formula & space group & system & expt. & method & remark & result \\
\hline
Pb$_{5}$SiC$_{2}$ & P3m1 & biaxially strained by -1.5% in the (0001) plane & - & r2SCAN & - & density of states within about 0.2 eV of the Fermi level 0.499 states/eV per atom; energy relative to the unstrained cell 4.651 meV/atom; mean in-plane stress, positive in tension -2.376 GPa \\
AlGa$_{2}$N$_{2}$Sb & P3m1 & - & - & PBE & - & density of states within about 0.2 eV of the Fermi level 0.218 states/eV per atom; elastic constant C11 183.1 GPa; elastic constant C12 84.55 GPa; elastic constant C13 2.65 GPa; elastic constant C33 9.33 GPa; elastic constant C44 -6.50 GPa \\
V$_{2}$Hf$_{2}$Si$_{3}$Ge & Pm & - & - & revPBE & - & density of states within about 0.2 eV of the Fermi level 0.549 states/eV per atom \\
CuPt-ordered InAs$_{0.5}$Sb$_{0.5}$ & - & biaxially strained by +1% in the (10$\bar{1}$0) plane & - & PBEsol & doubtful & density of states within about 0.2 eV of the Fermi level 0.037 states/eV per atom \\
ThOs2B2 & Fddd & +1% biaxial strain in the (010) plane & - & PBEsol & - & density of states within about 0.2 eV of the Fermi level 0.306 states/eV per atom; energy relative to the unstrained cell 3.614 meV/atom; mean in-plane stress, positive in tension 3.848 GPa \\
Mn$_{3}$Cs$_{2}$N$_{2}$Se & P6/mmm & - & - & LDA & not the ground state & density of states within about 0.2 eV of the Fermi level 0.600 states/eV per atom; spin polarisation near the Fermi level -58.61 %; largest spin moment on one atom 3.911 μB \\
Ni-Cu-Al compound Ni$_{2}$Cu$_{3}$Al$_{3}$ & C2/m & biaxially strained by +1.5% in the (010) plane & - & r2SCAN & - & density of states within about 0.2 eV of the Fermi level 0.323 states/eV per atom \\
vanadium molybdenum nitride (VMoN$_{2}$) & P$\bar{3}$m1 & biaxially strained by +1.2% in the (0001) plane & - & revTPSS & - & density of states within about 0.2 eV of the Fermi level 0.477 states/eV per atom; mean Fermi velocity 4.826 10⁵ m/s \\
gallium (Ga) & I$\bar{4}$3d & -1.5% uniaxial strain parallel to [110] & - & PBE & - & density of states within about 0.2 eV of the Fermi level 0.422 states/eV per atom; uniaxial stress, positive in tension -0.108 GPa \\
rock salt iron(II) oxide & - & biaxially strained by +1% in the (001) plane & FeO (Fm-3m): ordered moment 4.03 μB (for Fe, for the composition Fe₀.₉₉O, at 8 K, by neutron diffraction, on a powder) & PBE & - & density of states within about 0.2 eV of the Fermi level 0.644 states/eV per atom; mean Fermi velocity 3.145 10⁵ m/s; spin polarisation near the Fermi level -96.18 %; largest spin moment on one atom 3.578 μB \\
CoCuAl6 & P-6m2 & at 2.5 GPa & - & PBEsol & - & density of states within about 0.2 eV of the Fermi level 0.377 states/eV per atom \\
Sr-Hg compound SrHg & Pm$\bar{3}$m & - & - & r²SCAN+D3(BJ) & - & density of states within about 0.2 eV of the Fermi level 0.611 states/eV per atom; mean Fermi velocity 6.864 10⁵ m/s \\
Ag-Co compound AgCo & R$\bar{3}$m & - & - & PBE & - & density of states within about 0.2 eV of the Fermi level 0.980 states/eV per atom; spin polarisation near the Fermi level -70.42 %; largest spin moment on one atom 1.793 μB \\
La-Sc-Fe compound LaScFe$_{4}$ & F$\bar{4}$3m & +2% uniaxial strain parallel to [001] & - & PBEsol & - & density of states within about 0.2 eV of the Fermi level 1.103 states/eV per atom; spin polarisation near the Fermi level -24.63 %; largest spin moment on one atom 1.922 μB; energy relative to the unstrained cell 1.470 meV/atom; uniaxial stress, positive in tension 1.622 GPa \\
calcium cadmium sulfide (CaCd$_{2}$S$_{3}$) & Cmmm & - & - & PBE+D3 & - & density of states within about 0.2 eV of the Fermi level 0.159 states/eV per atom \\
γ′-trinickel aluminide & - & at 8 GPa & Ni3Al (cubic Cu3Au type (L1_2), Pm-3m) at ambient pressure: ordered moment 0.075 μB (for Ni, magnetisation) & r2SCAN & - & density of states within about 0.2 eV of the Fermi level 0.561 states/eV per atom; mean Fermi velocity 3.274 10⁵ m/s; spin polarisation near the Fermi level -62.11 %; largest spin moment on one atom 0.319 μB \\